DFT results

Gd$_{2}$Ge$_{3}$Zr$_{3}$ (Amm2, No. 38) by PBE+U → magnetic moment 1.9 μB/atom
Co$_{8}$MoNbTa$_{2}$ (P3m1, No. 156) by PET-OMat-S (machine-learned potential) → Hill-averaged shear modulus G$_{H}$ 99.18 GPa, E$_{VRH}$ 256.4 GPa, elastic stiffness constant C$_{11}$ 368.7 GPa, elastic stiffness constant C$_{12}$ 136.5 GPa, elastic stiffness constant C$_{13}$ 126.9 GPa, elastic stiffness constant C$_{33}$ 339.1 GPa
Al$_{3}$CoCu$_{2}$ (P4/mmm, No. 123) by PET-OMat-S (machine-learned potential) → Hill-averaged shear modulus G$_{H}$ 51.21 GPa, E$_{VRH}$ 136.2 GPa, elastic stiffness constant C$_{11}$ 157.9 GPa, elastic stiffness constant C$_{12}$ 129.7 GPa, elastic stiffness constant C$_{13}$ 114.4 GPa, elastic stiffness constant C$_{33}$ 169.9 GPa
MnNiPdPt (Pmmm, No. 47), +5.4% shear strain between [001] and [100] by PW91 → magnetic moment 1.2 μB/atom
AuCa$_{2}$GaO$_{4}$ (P4/mmm, No. 123) by r²SCAN → density of states N(E) averaged over approximately E$_{F}$ ± 0.2 eV 0.143 states/eV per atom
GeSi$_{3}$WZr (Amm2, No. 38) by PBEsol → volume 15 Å³/atom
skutterudite iridium triarsenide by PBEsol → volume 19 Å³/atom [experimental value: volume = 18.97 Å³/atom (diffraction)]
NbO$_{4}$Ru (Cmmm, No. 65), -0.5% biaxial strain in the (010) plane by r²SCAN (remark: doubtful: the average over energy may be far from the value at the Fermi level itself, and can even change the other way) → density of states N(E) averaged over approximately E$_{F}$ ± 0.2 eV 0.586 states/eV per atom
Cr$_{2}$O$_{6}$RbY (P4/mmm, No. 123), -3.6% uniaxial strain along [100], other dimensions held by PBE → magnetic moment 0.4 μB/atom
Cu$_{3}$Rh (R$\bar{3}$m, No. 166) by MACE-MPA-0 (machine-learned potential) → volume 13 Å³/atom
CoInSeTe (P3m1, No. 156) by PBE → density of states N(E) averaged over approximately E$_{F}$ ± 0.2 eV 0.391 states/eV per atom, Fermi velocity averaged over the Fermi surface 4.593 10⁵ m/s
ordered CaZrSe$_{1.5}$Te$_{1.5}$ (Amm2, No. 38) by rev-vdW-DF2 → D$_{calc}$ 4.743 g/cm^3, average nearest-neighbor distance 2.810 Å, unit cell dimension a 6.418 Å, b-axis lattice constant 7.065 Å, c lattice constant 13.63 Å, Ca-site bond length averaged over the 2 nearest neighbours 3.017 Å
AgNaO (I4/mmm, No. 139), started as I-4m2 by MACE-MPA-0 (machine-learned potential) → total energy with respect to the I4/mmm structure 0.00 meV/atom
AgInSn (Amm2, No. 38) by PET-OMat-S (machine-learned potential) (remark: doubtful: it relaxed to a cell whose proportions differ from the given one's by over 8%) → lowest zone-center optical phonon frequency (negative if imaginary) 41.55 cm-1
ZnO (zinc oxide) (F$\bar{4}$3m, No. 216), -0.8% uniaxial strain along [111] by HSE06@PBE → calculated direct band gap 2.350 eV [experimental value: unstrained ZnO (zinc blende, F-43m): band gap = 3.27 eV]
Sr$_{2}$FeNbO$_{6}$ (strontium iron niobate) (P4/mmm, No. 123), on the lattice of Ba2FeNbO6 by r²SCAN → magnetic moment 0.5 μB/atom
CPbSeSn (R3m, No. 160), at 2 GPa by r²SCAN → unit cell dimension a 3.823 Å, c lattice constant 24.71 Å, D$_{calc}$ 6.642 g/cm^3, average nearest-neighbor distance 2.292 Å, average distance from the Sn site to its first coordination shell 2.042 Å
LaInO$_{3}$ (lanthanum indate) (P3m1, No. 156) by LDA → calculated bandgap 1.6 eV
WS$_{2}$ (tungsten disulfide), isolated sheet, +2% biaxial strain in its plane by PET-MAD-S 1.6 (machine-learned potential) (remark: without LO-TO splitting) → top zone-centre optical mode 410 cm-1
Sn2ScTaO6 (Amm2) by PBE → volume 14 Å³/atom
In2Bi (Fd-3m) by PBE → D$_{calc}$ 8.171 g/cm^3, average nearest-neighbor distance 3.340 Å, unit cell dimension a 8.934 Å, In-site bond length averaged over the 6 nearest neighbours 3.159 Å
AgAlTe$_{2}$ (silver aluminum telluride) (I$\bar{4}$2d, No. 122), -1.5% uniaxial strain along [100] by PET-OMAD-S (machine-learned potential) → E(ε) − E(0) 0.619 meV/atom, uniaxial stress (tension positive) -0.447 GPa
ordered Mg$_{0.2}$Zn$_{0.8}$O (C2/m, No. 12), -0.5% biaxial strain in the (001) plane by r²SCAN → conduction-band effective mass 0.25 m0
ordered MoS$_{1.25}$Se$_{0.75}$ (Pm, No. 6), Pm order with 25% unlike pairs by LDA (remark: doubtful: it includes the strain energy of another functional's geometry) → total energy with respect to the Pm configuration with 50% unlike-atom pairs 4.521 meV/atom